| Compound | Space group | System | lab value | Method | Remark | Result |
|---|---|---|---|---|---|---|
| ZnSiN2 (zinc silicon nitride) | R3m | - | - | PBE+D3(BJ) | - | K_0 180 GPa |
| SnGeO4 | Cmmm | +3% uniaxial strain along [001] | - | DFT-LDA | - | calculated min. direct gap 1.011 eV |
| Na4CuPdF8 | P-1 | -1.6% biaxial strain in the (100) plane | - | vdW-DF-cx | - | total magnetic moment per atom 0.07 μ_B/atom |
| wurtzite gallium(III) phosphide | P6_3mc | -0.8% equibiaxial strain in (10-10) | GaP (P63mc): a = 3.839, c = 6.34 Å (nanostructure, powder X-ray diffraction); unstrained GaP (F-43m): density 4.125 g/cm³ (polycrystal, bulk density) | DFT (PBE) | - | cell length c 6.343 Å; volumetric mass density 4.060 g cm⁻³; average nearest-neighbor distance ⟨d_NN⟩ 2.370 Å; shortest center-to-vertex distance in the Ga coordination polyhedron 2.370 Å; distance from gallium to the furthest atom in its first coordination sphere 2.378 Å; perpendicular strain ε_⊥ along the (10-10) normal 0.420 % |
| CPb3 | P-4m2 | +3% biaxial strain parallel to (001), zero out-of-plane strain | - | DFT (PBE) | doubtful | E_strain 12.60 meV per atom |
| Sn | P63/mmc | - | Sn (I41/amd): volume 27.06 Å³/atom (298 K, diffraction) | DFT (PBEsol) | - | average volume per atom 35.4 Å³ per atom |
| Sn2Pd2Eu | P4/nmm | - | - | WC | - | maximum local spin moment 6.691 μB |
| chalcopyrite AgGaS2 | I-42d | - | volume 21.30 Å³/atom (diffraction) | DFT (PBEsol) | - | average volume per atom 21.2 Å³ per atom |